Calculated properties

At the TASK level, Ga4NP2As (I-42m) shows a calculated band gap of 1.7 eV.
At the vdW-DF-C09 level, Mn$_2$NbV (Fm$\bar{3}$m) (in the NbVMo$_2$ lattice) (remark: doubtful) shows a calculated band gap of 0.0 eV.
According to LDA, Sn$_2$TiZr$_5$ (I4/mmm) has a density of states within about 0.4 eV of the Fermi level of 1.172 states/eV per atom.
At the PET-MAD-S 1.6 (machine-learned potential) level, Al$_2$Pt$_3$Sr (P6/mmm) shows a lowest optical phonon at the zone centre (negative if imaginary) of 67.59 cm⁻¹.
In the lab, Nb6.5Ni6.5 (alloy, R-3m) shows a formation enthalpy of -293.8 kJ/mol (calorimetry). According to PET-OMat-S (machine-learned potential), NbNi (P4/nmm) has an energy of formation of -0.1 eV/atom.
According to PET-OMAD-S (machine-learned potential), Ge$_3$Ti (I4/mmm) has an energy of formation of -0.2 eV/atom.
According to r2SCAN, Ba$_2$F$_6$Mg (I4/mmm) ((001) in-plane biaxial strain of +1.5%) has a calculated smallest direct gap of 7.837 eV.
At the HSE06 level, SrHgF4 (P4/mmm) shows a volume of 15 Å³/atom.
According to HSE06, Al5P4As (I-4m2) (at 3 GPa) has a calculated smallest direct gap of 2.298 eV.
As measured, RuS2 (Pa-3) has a formation enthalpy of -47 kcal/mol (298 K). At the r2SCAN level, RuS$_2$ (ruthenium(IV) sulfide) (P4$_2$/mnm) shows an energy of formation of -0.4 eV/atom.
According to WC, CGe$_4$Sn (I$\bar{4}$m2) has a density of states within about 0.2 eV of the Fermi level of 0.254 states/eV per atom.
According to optPBE-vdW, super-Cmcm indium monoantimonide (+2.4% uniaxial strain parallel to [100]) has a density of states within about 0.4 eV of the Fermi level of 0.459 states/eV per atom, an energy relative to the unstrained cell of 4.406 meV/atom and a uniaxial stress, positive in tension of 1.753 GPa.
At the HSE06 level, Pt7Al (Fm-3m) (remark: doubtful) shows a density of states within about 0.2 eV of the Fermi level of 0.861 states/eV per atom.
At the r2SCAN level, Li$_2$S$_3$SeTa$_2$ (P3m1) shows a lowest optical phonon at the zone centre (negative if imaginary) of 44.43 cm⁻¹, a mean electronic relative permittivity of 11.17 and a long-wavelength refractive index (mean over directions) of 3.342.
According to PET-OMat-S (machine-learned potential), Ag$_2$GeHgS$_2$Se$_2$ (Fmm2) (remark: without LO-TO splitting) has a top optical phonon of 322 cm-1.
At the r2SCAN level, Fe2RuIn3 (P4/mmm) (remark: doubtful) shows a volume of 17 Å³/atom.